DFT results

HoB4 in P4/mbm
functional: r2SCAN meta-GGA
average volume per atom: 10.0 A^3/atom

Fe₅Co₂Pd₅ intermetallic in #123
functional: r2SCAN meta-GGA
average volume per atom: 13.2 A^3/atom

barium indium oxide BaIn₄O₇ in #63
functional: r2SCAN meta-GGA
average volume per atom: 14.1 A^3/atom

Al₂GaLiN₄Sr in #2
functional: r2SCAN meta-GGA
average volume per atom: 11.7 A^3/atom

scandium telluride ScTe₂ in #12
functional: rev-vdW-DF2
average volume per atom: 31.4 A^3/atom

iridium silicide Ir₈Si in #65
functional: r2SCAN meta-GGA
average volume per atom: 14.4 A^3/atom

L10 HgPt
functional: r2SCAN-L
average volume per atom: 18.2 A^3/atom
experimental value: volume = 16.88 Å³/atom (diffraction)

barium cobalt tantalum oxide Ba₄CoTa₃O₁₂ in #229
functional: r2SCAN meta-GGA
average volume per atom: 13.7 A^3/atom

O₂Sc₂Se in #164
functional: r2SCAN meta-GGA
average volume per atom: 14.3 A^3/atom

CGe₃Y₅ in #193
functional: GGA-PBEsol
average volume per atom: 21.8 A^3/atom

MgPt₄In intermetallic in #139
functional: GGA-PBEsol
average volume per atom: 15.8 A^3/atom

La₂Pt₄In₃ intermetallic in #64
functional: r2SCAN meta-GGA
average volume per atom: 21.6 A^3/atom